First-principles data

compound & space group & case & functional & result & measured \\
\hline
Li2Mg3Ni & P-3m1 & - & DFT-r2SCAN & G-modulus 26 GPa; Young modulus 65 GPa & - \\
GeTa$_{52}$Se$_{27}$ & I4, no. 79 & - & r2SCAN+D4 & formation enthalpy -0.47 eV per atom & - \\
NaTa12Nb4W5Te2 & P4/mmm & - & DFT-r2SCAN & G-modulus 49 GPa; Young modulus 132 GPa & - \\
InHf$_3$S$_6$ & P$\bar{3}$1m, no. 162 & - & r2SCAN+rVV10 & density 5.43 g/cm³; atomisation energy per atom 5.70 eV per atom; electronic density of states at the Fermi level N(E$_F$) 0.294 per eV per atom & - \\
Cs$_2$LuYSi$_2$S$_8$ & P1, no. 1 & - & DFT-r2SCAN & formation enthalpy -1.65 eV per atom & - \\
Pt2Si3 & Pnma & - & DFT-r2SCAN & ⟨γ⟩_Wulff 1.41 J/m^2; area fraction of the dominant facet family in the Wulff shape 23 %; flatness of the Wulff polyhedron 1.1; equilibrium crystal shape (ECS) elongation 1.05; equilibrium crystal shape (ECS) sphericity Ψ 0.95; nanoparticle formation energy (size 5 nm) -0.360 eV per atom & - \\
Ba2CoMoO6 & Fm-3m, cubic & - & r2SCAN+U & largest atomic magnetic moment 2.64 μB; saturation magnetisation μ_0M_s 0.00 T; energy of the lowest non-ferromagnetic order relative to the ferromagnetic state -9 meV per magnetic atom & ordered moment = 2 μB (for Co, 4 K, neutron diffraction) \\
Ag$_2$InAlTe$_4$ & I$\bar{4}$2m, no. 121 & - & HSE06+D3 & computed E$_{gap}$ 1.14 eV & - \\
K$_2$Pt$_8$Zn & R$\bar{3}$m, no. 166 & - & DFT-r2SCAN & density 14.58 g/cm³; atomisation energy per atom 4.66 eV per atom; electronic density of states at the Fermi level N(E$_F$) 0.52 per eV per atom & - \\
ScHfCuAl3 & R3m & - & r2SCAN, from the Fermi surface & average unscreened plasma frequency 4.15 eV & - \\
Mg$_3$Sc$_4$O$_6$N$_2$ & I4/mmm, no. 139 & - & DFT-r2SCAN & density 3.81 g/cm³; energy above the lowest-energy combination of other phases 107 meV per atom; atomisation energy per atom 6.14 eV per atom & - \\
ZnSiP2 & P-4m2 & - & DFT-r2SCAN & net spin moment 0.00 μB per atom & - \\
CaMg$_3$Se$_4$ & P$\bar{3}$m1, no. 164 & - & DFT-r2SCAN & net spin moment 0.00 μB per atom & - \\
TlIn$_2$(BO$_3$)$_3$ & P$\bar{3}$c1, no. 165 & - & r2SCAN+rVV10 & computed E$_{gap}$ 2.44 eV & - \\
Ti$_2$IrO$_6$ & P4$_2$/mnm, no. 136 & - & DFT-r2SCAN & volume 10.6 Å³ per atom & - \\
KNbTe$_2$ & Cm, no. 8 & - & DFT-HSE06 & computed smallest direct gap 1.13 eV; computed band-gap energy (incl. SOC) 0.97 eV & - \\
V(NH$_3$)O$_2$F & Pc, no. 7 & - & r2SCAN+D4 & formation enthalpy -1.57 eV per atom & - \\
Pb$_6$Zr$_{15}$N$_{10}$ & P$\bar{3}$m1, no. 164 & - & DFT-r2SCAN & net spin moment 0.00 μB per atom & - \\
LaAlO3 & Imma & O vacancy & the study of a defect (r2SCAN, against HSE06's band edges) & E$_f$(V_O) at E$_F$ = E$_{VBM}$ + E$_g$/2 in the O-poor limit -1.20 eV & - \\
scheelite-type CaWO$_4$ & - & start: r²SCAN & GW (G0W0 from r2SCAN) & computed E$_{gap}$ 6.55 eV & - \\
HfSiTe & P4/ncc, no. 130 & - & r2SCAN+D4 & sliding barrier ΔE$_{slide}$ 0.38 meV Å⁻²; interlayer sliding barrier (at the harder gap if there are two) 0.38 meV Å⁻² & - \\
CaY$_3$ZnInSe$_8$ & R3m, no. 160 & - & derived from HSE06, and from the study of doping limits (r2SCAN+rVV10, against HSE06's band edges) & separation of the n-type and p-type Fermi-level pinning energies 0.52 eV & - \\
NaCdInI3Br & Pnma & - & DFT-r2SCAN & formation enthalpy -0.95 eV per atom & - \\
NbMo$_2$O$_6$ & P4$_2$/mnm, no. 136 & - & DFT-r2SCAN & density 6.11 g/cm³; energy above the lowest-energy combination of other phases 54 meV per atom; atomisation energy per atom 6.16 eV per atom; electronic density of states at the Fermi level N(E$_F$) 0.07 per eV per atom & - \\